Computed values

ScTiZr6Cu4 [I4mm, No. 107] (-1.2% biaxial strain in the (001) plane) was studied in r2SCAN meta-GGA, where its lattice constant a equals 4.429 Å, its lattice constant c equals 22.67 Å, its density equals 6.679 g/cm³, its mean distance to the nearest neighbour equals 2.806 Å, its shortest distance from Sc to its first shell of neighbours equals 2.697 Å and its longest distance from Sc to its first shell of neighbours equals 2.697 Å.
Within HSE06 hybrid DFT, K2LaYO4 [P2/m] is found to have a lattice constant a of 6.212 Å, a lattice constant b of 3.579 Å, a lattice constant c of 6.562 Å, a density of 4.438 g/cm³, a mean distance to the nearest neighbour of 2.460 Å and a β of the conventional cell of 108.4 °.
Within r2SCAN meta-GGA, KInCl3 [R3, No. 146] (-0.5% biaxial strain in the (0001) plane) is found to have a lattice constant a of 7.535 Å, a lattice constant c of 19.33 Å, a density of 2.728 g/cm³, a mean distance to the nearest neighbour of 2.706 Å, a shortest distance from Cl to its first shell of neighbours of 2.522 Å and a longest distance from Cl to its first shell of neighbours of 2.566 Å.
Within r2SCAN meta-GGA, MgZr3N [Pmmm] (-2.4% uniaxial strain along [100]) is found to have a lattice constant a of 3.250 Å, a lattice constant b of 4.451 Å, a lattice constant c of 6.511 Å, a density of 5.500 g/cm³, a mean distance to the nearest neighbour of 2.433 Å and a shortest distance from N to its first shell of neighbours of 2.225 Å.
Ba2CoAuN [P4/mmm, No. 123] (at 3 GPa) was studied in r2SCAN meta-GGA, where its lattice constant a equals 5.653 Å, its lattice constant c equals 3.504 Å, its density equals 8.073 g/cm³, its mean distance to the nearest neighbour equals 2.497 Å, its shortest distance from Co to its first shell of neighbours equals 1.752 Å and its longest distance from Co to its first shell of neighbours equals 1.752 Å.
Within r2SCAN meta-GGA, Cs2K3NaH4F2 [C2, No. 5] (+1% biaxial strain in the (001) plane) is found to have a lattice constant a of 6.600 Å, a lattice constant b of 13.64 Å, a lattice constant c of 6.480 Å, a density of 2.625 g/cm³, a mean distance to the nearest neighbour of 2.567 Å and a shortest distance from Na to its first shell of neighbours of 2.296 Å.
Within r2SCAN meta-GGA, 15R-ZnS [R3m] is found to have a lattice constant a of 3.806 Å, a lattice constant c of 46.79 Å, a density of 4.136 g/cm³ and a mean distance to the nearest neighbour of 2.333 Å. In the lab, ZnS (R3m) shows a = 3.82, c = 46.8 Å (15R, hexagonal axes). In the lab, ZnS (phase not stated) shows a density of 4.06 g/cm³ (single crystal, synthetic).
Within r2SCAN meta-GGA, Sn5GeSi3C [Cm] is found to have a lattice constant a of 21.48 Å, a lattice constant b of 4.124 Å, a lattice constant c of 5.841 Å, a density of 5.082 g/cm³, a mean distance to the nearest neighbour of 2.399 Å and a β of the conventional cell of 105.6 °.
Within r2SCAN meta-GGA, beta-WB is found to have a lattice constant a of 3.162 Å, a lattice constant b of 8.458 Å, a lattice constant c of 3.095 Å, a density of 15.62 g/cm³, a mean distance to the nearest neighbour of 2.092 Å and a shortest distance from B to its first shell of neighbours of 1.862 Å. In the lab, it shows a = 3.135, b = 8.454, c = 3.066 Å (on the paper's own axes) and a density of 16 g/cm³ (β).
HfOS [P4/nmm, No. 129] was studied in r2SCAN meta-GGA, where its lattice constant a equals 3.555 Å, its lattice constant c equals 6.336 Å, its density equals 9.396 g/cm³ and its mean distance to the nearest neighbour equals 2.360 Å.
Ga2AlP2Sb [I-4m2, No. 119] (at 4.5 GPa) was studied in r2SCAN meta-GGA, where its lattice constant a equals 3.957 Å, its lattice constant c equals 16.66 Å, its density equals 4.458 g/cm³, its mean distance to the nearest neighbour equals 2.388 Å, its shortest distance from Sb to its first shell of neighbours equals 2.545 Å and its longest distance from Sb to its first shell of neighbours equals 2.545 Å.
Within r2SCAN meta-GGA, Sc2SbS [C2/m, No. 12] is found to have a lattice constant a of 6.721 Å, a lattice constant b of 3.881 Å, a lattice constant c of 6.902 Å, a density of 4.754 g/cm³, a mean distance to the nearest neighbour of 2.718 Å and a mean distance from Sb to its 6 nearest neighbours of 2.892 Å.
ordered Sn0.125Si0.875 [Pmm2, No. 25] (at 1.5 GPa) was studied in r2SCAN meta-GGA, where its lattice constant a equals 3.915 Å, its lattice constant b equals 7.849 Å, its lattice constant c equals 5.548 Å, its density equals 3.071 g/cm³, its mean distance to the nearest neighbour equals 2.368 Å and its shortest distance from Sn to its first shell of neighbours equals 2.526 Å.
ordered InAs0.8Sb0.2 [R3m, No. 160] was studied in r2SCAN meta-GGA, where its lattice constant a equals 4.384 Å, its lattice constant c equals 53.73 Å, its density equals 5.544 g/cm³, its mean distance to the nearest neighbour equals 2.660 Å, its shortest distance from As to its first shell of neighbours equals 2.635 Å and its longest distance from As to its first shell of neighbours equals 2.670 Å.
MnCoPtNi [P-1, No. 2] was studied in r2SCAN meta-GGA, where its lattice constant a equals 3.657 Å, its lattice constant b equals 3.749 Å, its lattice constant c equals 3.759 Å, its density equals 11.85 g/cm³, its mean distance to the nearest neighbour equals 2.617 Å and its mean distance from Mn to its 12 nearest neighbours equals 2.632 Å.
Within HSE06 hybrid DFT, VMnAl2 [Imm2, No. 44] is found to have a lattice constant a of 4.130 Å, a lattice constant b of 4.137 Å, a lattice constant c of 5.845 Å, a density of 5.316 g/cm³, a mean distance to the nearest neighbour of 2.528 Å and a mean distance from V to its 8 nearest neighbours of 2.531 Å.
BaTiP2 [C2/m, No. 12] was studied in r2SCAN meta-GGA, where its lattice constant a equals 6.686 Å, its lattice constant b equals 3.858 Å, its lattice constant c equals 7.411 Å, its density equals 4.501 g/cm³, its mean distance to the nearest neighbour equals 2.723 Å and its mean distance from Ti to its 6 nearest neighbours equals 2.579 Å.
Sc3BiSeTe5 [Cm, No. 8] (-1% biaxial strain in the (100) plane) was studied in r2SCAN+rVV10, where its lattice constant a equals 20.67 Å, its lattice constant b equals 4.072 Å, its lattice constant c equals 7.140 Å, its density equals 5.896 g/cm³, its mean distance to the nearest neighbour equals 2.864 Å and its shortest distance from Se to its first shell of neighbours equals 2.857 Å.
Within r2SCAN meta-GGA, KNO2 [Cm, No. 8] is found to have a lattice constant a of 7.427 Å, a lattice constant b of 5.808 Å, a lattice constant c of 4.028 Å, a density of 1.929 g/cm³, a mean distance to the nearest neighbour of 1.641 Å and a β of the conventional cell of 122.5 °. In the lab, KNO2 (Cm) shows a density of 1.915 g/cm³ (monoclinic).
cubic CaGeO3 perovskite [Pm-3m, No. 221] was studied in HSE06 hybrid DFT, where its lattice constant a equals 3.731 Å, its density equals 5.139 g/cm³ and its mean distance to the nearest neighbour equals 2.020 Å. Experiment gives CaGeO3 (perovskite, Pnma) a density of 5.17 g/cm³.
ZrTiPt2Si2 [P-4m2] (-3% biaxial strain in the (001) plane) was studied in r2SCAN meta-GGA, where its lattice constant a equals 4.109 Å, its lattice constant c equals 6.209 Å, its density equals 9.274 g/cm³, its mean distance to the nearest neighbour equals 2.560 Å, its shortest distance from Pt to its first shell of neighbours equals 2.528 Å and its longest distance from Pt to its first shell of neighbours equals 2.623 Å.
kesterite Cu2ZnSnSe4 (at 1.5 GPa) was studied in r2SCAN meta-GGA, where its lattice constant a equals 5.657 Å, its lattice constant c equals 11.30 Å, its density equals 5.758 g/cm³, its mean distance to the nearest neighbour equals 2.422 Å, its shortest distance from Sn to its first shell of neighbours equals 2.570 Å and its longest distance from Sn to its first shell of neighbours equals 2.570 Å. As measured, Cu2ZnSnSe4 (I-4) at ambient pressure has a = 5.696, c = 11.385 Å (powder, XRD) and a density of 5.67 g/cm³.
Sn2GeSe3 [Cm, No. 8] was studied in GGA-PBEsol, where its lattice constant a equals 7.116 Å, its lattice constant b equals 4.106 Å, its lattice constant c equals 10.13 Å, its density equals 6.138 g/cm³, its mean distance to the nearest neighbour equals 2.841 Å and its mean distance from Se to its 6 nearest neighbours equals 2.913 Å.
AgIr7 [P4/mmm, No. 123] (-1% biaxial strain in the (110) plane) was studied in r2SCAN meta-GGA, where its lattice constant a equals 2.722 Å, its lattice constant c equals 15.55 Å, its density equals 20.95 g/cm³, its mean distance to the nearest neighbour equals 2.671 Å, its shortest distance from Ir to its first shell of neighbours equals 2.638 Å and its longest distance from Ir to its first shell of neighbours equals 2.877 Å.